DFT results

BaIBr (Pnma); a model fitted to full electron-phonon transport (PBEsol, on bands fitted to HSE06's, with spin-orbit coupling); p-type PF_max (averaged over directions, model fitted to full electron-phonon matrix elements) 1.7 μW/(cm K²); peak directionally averaged thermoelectric power factor for electrons, predicted by a model fit to full matrix elements 2.1 μW/(cm K²)
trigonal LaCa7N3 (P3m1, No. 156); r2SCAN, for the best-conducting or the mean polarisation (remark: above a zero of ε1 at 2.09 eV that is too damped to count); E_pl of the lowest plasmon mode (best-conducting or average polarization) 10.40 eV
cubic RuMoNb2 (Fm-3m, No. 225); r2SCAN, from the Fermi surface; average plasma frequency 4.64 eV
monoclinic MnNa2O3 (C2/m, No. 12); r2SCAN+U with the gap of HSE06, with independent particles; k_film(365 nm) 0.00; film n at 365 nm 2.54
pilsenite (Bi4Te3); DFT-LDA; volume 32.9 Å^3/atom [measured: volume 34.22 Å³/atom (diffraction)]
rhombohedral ordered Ga0.5Al0.5As0.5P0.5 (R3m, No. 160); DFT (r2SCAN); ΔH_f -0.58 eV per atom
tetragonal Cs2GeI2Cl4 (I4/mmm, No. 139); AMSET (on r2SCAN's bands); electron mobility in the photodiode 11.5 cm²/Vs; hole mobility in the photodiode 3.1 cm²/Vs
monoclinic BaTe3O7 (P21/c, No. 14); DD-RSH-CAM with spin-orbit coupling; calculated band-gap energy 5.48 eV
orthorhombic Pt2MoSi3 (Pmc21, No. 26); DFT (r2SCAN); intraband plasma energy at the r2SCAN level 3.62 eV; electrical resistivity of a square nanowire 8 nm wide at 300 K (r2SCAN) 29.4 micro-ohm cm; phonon contribution to the resistivity at 77 K (Ziman formula, r2SCAN meta-GGA) 3.21 micro-ohm cm; r2SCAN Drude scattering time τ at 300 K 17.1 fs; r2SCAN relative temperature coefficient of the electron-phonon resistivity, d(ln ρ)/dT, at 300 K 0.378 % per K; ratio of the largest to the smallest principal resistivity calculated with r2SCAN 2.71
Hg2CdSe3 (Imm2), temperature: 300, grain: 20, mass of: Hg, mass: 112.4; Boltzmann equation in r2SCAN, with Hg's mass set to 112.4; mean phonon Γ/ω at 300 K (r2SCAN BTE, atomic mass of one species altered) 9.72 %
tetragonal ordered Ba0.5Sr0.5TiO3 (I4mm, No. 107); the Bethe-Salpeter equation for an X-ray absorption spectrum (on r2SCAN's bands) (remark: at one of O's 2 sites); Bethe–Salpeter O 1s photoabsorption cross section at the lowest-energy peak 1.73 Mb
Mn5O8 (C2/m); r2SCAN+U; density ρ 4.89 g/cc; energy relative to competing phases 0 meV per atom [measured: density 4.85 g/cm³ (monoclinic, 293 K)]